* tetragonal Cu2ZnSnSe4 (copper zinc tin selenide) (space group I-42m, No. 121): HSE06, corrected for spin-orbit coupling energy of formation -0.52 eV/atom; vs measured: Cu2ZnSnSe4 (I-4): formation enthalpy -392 kJ/mol, or -0.5079 eV/atom (calorimetry of direct synthesis from the elements)
* B2 RuAl (space group Pm-3m): MS2 net moment 0.00 μB/atom
* B1 potassium iodide: r2SCAN+rVV10 cohesive energy 2.88 eV per atom; vs measured: cohesive energy 2.7 eV per atom
* hexagonal AlSc2 (space group P63/mmc, No. 194): LDA energy of formation -0.36 eV/atom
* orthorhombic VOCl (vanadium oxymonochloride) (space group Pmmn, No. 59): r2SCAN volume 17.0 Å³/atom; vs measured: volume 16.44 Å³/atom (diffraction)
* monoclinic FePS3 (iron thiophosphate) (space group C2/m, No. 12): PBEsol, harmonic, on the crystal relaxed again in that (remark: without LO-TO splitting) top optical phonon 555 cm-1; vs measured: highest zone-centre phonon 579 cm⁻¹ (single crystal, 295 K, Raman)
* orthorhombic disilver chromate: PBE energy of formation -1.08 eV/atom; vs measured: formation enthalpy -176.2 kcal/mol, or -1.092 eV/atom (298 K)
* D023 zirconium trialuminide (space group I4/mmm, No. 139), at the r2SCAN geometry: RPA cohesive energy 4.42 eV per atom
* orthorhombic zinc monoantimonide: RPBE lattice constant a 6.363 Å, lattice constant b 7.918 Å, lattice constant c 8.324 Å; vs measured: a = 6.162 Å (orthorhombic ZnSb, single crystal, 9 K, single-crystal XRD, on the paper's own axes)
* L10 platinum manganese: PBE energy of formation -0.47 eV/atom
* Fe3Si (space group Fm-3m): LAK volume 11.9 Å³/atom; vs measured: volume 11.34 Å³/atom (diffraction)
* Cu2ZnGeSe4 (space group I-4): r2SCAN energy of formation -0.44 eV/atom
* rutile manganous fluoride (space group P42/mnm, No. 136): LDA calculated least direct gap 1.85 eV; vs measured: band gap 9.0 eV (rutile)
* orthorhombic CdEuGeS4 (space group Ama2, No. 40): PBE lattice constant a 10.318 Å, lattice constant b 10.237 Å, lattice constant c 6.497 Å
* CaSiN2 (space group Pbca): rev-vdW-DF2 energy of formation -1.38 eV/atom
* tetragonal thallium monosulfide (space group I4/mcm, No. 140), r2SCAN+rVV10 optimized structure: mBJ calculated band gap 0.91 eV; vs measured: band gap 0.9 eV